Computed values

[MACE-MPA-0 (machine-learned potential)] CaFeF₄ in I4/mcm, under biaxial strain of -1.2% in the (001) plane: atomic volume = 13.0 Å³/atom
[DFT (PBEsol)] TaNbP2 in Imm2, +3% biaxial strain in the (100) plane: atomic volume = 16.1 Å³/atom
[MACE-MPA-0 (machine-learned potential)] hexagonal close-packed Al: atomic volume = 16.5 Å³/atom; vs experimental value: Al (Fm-3m): volume = 16.41 Å³/atom (diffraction)
[DFT (PBE)] LaAuAl₃ in I4mm: atomic volume = 21.1 Å³/atom
[SevenNet-l3i5 (machine-learned potential)] YMo6S8 in R-3: atomic volume = 18.3 Å³/atom
[optB88-vdW] NbSiC2 in P63mc, at 20 GPa: atomic volume = 11.6 Å³/atom
[DFT (PBE)] Na₂TaNbO₆ in R3, under biaxial strain of -1% in the (0001) plane: atomic volume = 12.1 Å³/atom
[DFT (PBE)] PdSiAs in F-43m: atomic volume = 18.5 Å³/atom
[PET-OMat-S (machine-learned potential)] Na₃TaNb₂O₉ in P-3m1, at a pressure of 10 GPa: atomic volume = 12.2 Å³/atom
[PET-OMat-S (machine-learned potential)] Sc₃Al₂N₅ in R-3m, under biaxial strain of -4.5% in the (0001) plane: atomic volume = 9.5 Å³/atom
[PET-MAD-S 1.6 (machine-learned potential)] NbAs in P63/mmc: atomic volume = 17.5 Å³/atom; vs experimental value: NbAs (I41md): volume = 17.39 Å³/atom (diffraction)
[DFT-LDA] AlInO₃ in R3c: atomic volume = 10.0 Å³/atom